[PBE] ordered Ca₀.₅Ba₀.₅HfO₃ in Amm2, no. 38: average volume per atom = 14 A^3/atom
[r2SCAN] TiVSi₄ in F222, no. 22, ε_biax = +2% in the (100) plane: average volume per atom = 14 A^3/atom
[MACE-MPA-0 (machine-learned potential)] ordered ScGa₀.₅Al₀.₅O₃ in P6̄m2, no. 187, ε_biax = -0.75% in the (101̄0) plane: average volume per atom = 11 A^3/atom
[MACE-MPA-0+D3(BJ) (machine-learned potential)] rhombohedral BiAlO₃: average volume per atom = 11 A^3/atom
[PET-OMAD-S (machine-learned potential)] Nb₃VC₃Si in P3m1, no. 156, [11̄00] axis strained uniaxially by -2%: average volume per atom = 12 A^3/atom
[r2SCAN] AuPb₂Sn₂ in Ccc2, no. 37: average volume per atom = 27 A^3/atom
[PBEsol] ScAuGe in P4/nmm: average volume per atom = 21 A^3/atom; vs expt.: ScAuGe (P63mc): volume 18.34 Å³/atom (diffraction)
[PET-OMat-S (machine-learned potential)] LiCuGa₂S₄ in Ama2, no. 40: average volume per atom = 20 A^3/atom
[AM05] Sr₂ZrPbO₆ in P4/mmm, no. 123: average volume per atom = 15 A^3/atom
[PET-OMAD-S (machine-learned potential)] In2GaAlS6 in P-6m2, at 1 GPa: average volume per atom = 20 A^3/atom
[vdW-DF2] Zr₂Nb₃C₂N₃ in R3m, no. 160, at 3 GPa: average volume per atom = 12 A^3/atom
[rigid-ion Morse (force field)] MgZn₂O₃ in Cmc2₁, no. 36, ε_biax = +3% in the (001) plane: average volume per atom = 12 A^3/atom
[PET-MAD-S 1.6+D3(BJ) (machine-learned potential)] ScCuF₄ in R3̄m, no. 166: average volume per atom = 11 A^3/atom
[PET-OMat-S (machine-learned potential)] ordered AlTe₀.₅Se₀.₂₅S₀.₂₅ in Pm, no. 6, ε_biax = +1% in the (100) plane: average volume per atom = 29 A^3/atom
[SevenNet-l3i5 (machine-learned potential)] Si3C5 in P-43m, -0.75% biaxial strain in the (001) plane: average volume per atom = 9 A^3/atom
[LDA] ordered WSe₀.₂₅Te₁.₇₅ in Pm, no. 6, ε_biax = +3% in the (001) plane: average volume per atom = 25 A^3/atom